- ordered Sc0.5Al0.5N [R-3m, no. 166]: PBEsol on HSE06 bands + spin-orbit coupling 300 K electron mobility averaged over x, y and z 527.5 cm²/Vs, basal-plane electron mobility at room temperature 516.6 cm²/Vs, electron mobility along the c axis at room temperature 549.2 cm²/Vs, μ_p at room temperature (isotropic average) 350.9 cm²/Vs, 300 K ab-plane hole mobility μ_h 197.2 cm²/Vs, μ_h,c (300 K) 658.4 cm²/Vs
- CuAlTe2 [Pm, no. 6], under an applied pressure of 0.5 GPa: rVV10 mean atomic volume 26.5 Å^3/atom
- D022 VAl3, ε_[100] = +0.8%, uniaxial: HSE lowest zone-center optical phonon frequency (negative if imaginary) 226.5 1/cm
- PbB2SnO6 [R-3, no. 148]: GGA-PBEsol (remark: without LO-TO splitting) highest Γ-point phonon frequency 1216 1/cm
- YAgSn [F-43m]: HSE bulk modulus K 75 GPa
- BeCu2GeSeS3 [Cm, no. 8]: GGA-PBEsol bulk modulus K 86 GPa
- β-MoNi4: GGA-PBEsol formation energy per atom -0.11 eV per atom
- SiPtO4 [I41md, no. 109]: HSE (remark: without LO-TO splitting) highest Γ-point phonon frequency 932 1/cm
- TiPdGe [P-62m, no. 189]: HSE electronic DOS in a window of about ±0.2 eV centered on the Fermi energy 0.233 states/eV per atom
- CaCdCu4O6 [Pmm2, no. 25], (100)-plane biaxial strain: +3%: PBEsol+D3(BJ) electronic DOS in a window of about ±0.4 eV centered on the Fermi energy 0.303 states/eV per atom
- ordered Sn0.25Si0.75 [Imm2, no. 44], ε_[001] = -1.6%, uniaxial: HSE mean atomic volume 23.1 Å^3/atom
- PbHfO3 [Ima2]: SevenNet-0 (machine-learned potential) mean atomic volume 15.7 Å^3/atom [experiment: PbHfO3 (Pbam): volume = 14.10 Å³/atom (100 K, diffraction)]
- TiAlCu2 [P4/nmm, no. 129]: optPBE-vdW electronic DOS in a window of about ±0.2 eV centered on the Fermi energy 0.614 states/eV per atom
- Cs2RbNa3As2 [R-3m, no. 166]: OFR2 (remark: doubtful) hole effective mass (harmonic mean over directions) 1.957 m_e
- Mg2Al2S2Se3 [P-3m1, no. 164]: rVV10 formation energy per atom -1.20 eV per atom
- K2AuH5 [I4mm]: PBEsol+D3 theoretical E_g 1.61 eV